Calculated properties

LaBN₂ (R3̄m, rhombohedral) by vdW-DF-C09 -> volume 17 Å³ per atom [experiment: LaBN2 (P-1): volume 12.64 Å³/atom (diffraction)]
Cd₃HgZn₂Se₆ (P3m1, trigonal) by LC-ωPBE -> calculated smallest direct gap 5.747 eV
In₂SnS (I4̄2d, tetragonal), [110] axis strained uniaxially by +2.25% by r2SCAN (remark: without LO-TO splitting) -> top optical phonon 223 cm⁻¹
ordered MoSe₁.₂₅Te₀.₇₅ (P3m1, trigonal) by rVV10 -> elastic constant C13 14.38 GPa, elastic constant C33 53.65 GPa, elastic constant C44 14.48 GPa, Poisson's ratio (Hill average) 0.238
HfZr₂Co₃Zn₃In₃ (Imm2, orthorhombic), (001) biaxial strain, ε = +1.5% by HSEsol (remark: doubtful: the gap is so narrow that the bands may be crossed or inverted) -> calculated smallest direct gap 0.384 eV
YPt₂Si₂ (I4/mmm, tetragonal) by LDA -> volume 17 Å³ per atom
NbTi2 (Fd-3m), on the lattice of NbV2 by optB88-vdW -> density of states within about 0.2 eV of the Fermi level 1.654 states/eV per atom
Rb₂BaSn₂Te₄ (C2/m, monoclinic), fixed Cs₂BaSn₂Te₄ cell by HSE06 -> lowest optical phonon at the zone centre (negative if imaginary) 28.17 cm⁻¹
ordered Cd₀.₅Zn₀.₅O (I4₁/amd, tetragonal) by PBEsol -> energy of formation -1.2 eV per atom
ordered Al₀.₅Ga₀.₅PO₄ (C2, monoclinic) by BEEF-vdW -> energy of formation -2.4 eV per atom
ordered CsLi₂As₀.₅Sb₀.₅ (Pmm2, orthorhombic) by HSE06 -> calculated smallest direct gap 1.250 eV
ordered Sn₀.₅Ge₀.₅O₂ (Pmmm, orthorhombic), uniaxial strain ∥ [100]: +4.5%, transverse dimensions constant by HSE06 -> calculated band gap 2.1 eV
Ta₂WVC₂ (Pm, monoclinic) by r2SCAN -> density 13.49 g/cm³, mean distance to the nearest neighbour 2.094 Å, lattice constant a 4.773 Å, lattice constant b 3.048 Å, lattice constant c 5.251 Å, β of the conventional cell 91.09 °
Rh3Sn (P63/mmc) by WC -> calculated band gap 0.0 eV
D019 WCo3 (P63/mmc), -1% uniaxial strain along [0001] by PBEsol -> net moment 0.2 μB per atom
La₂Ag₃Si (Pmm2, orthorhombic) by PBEsol -> bulk modulus 69 GPa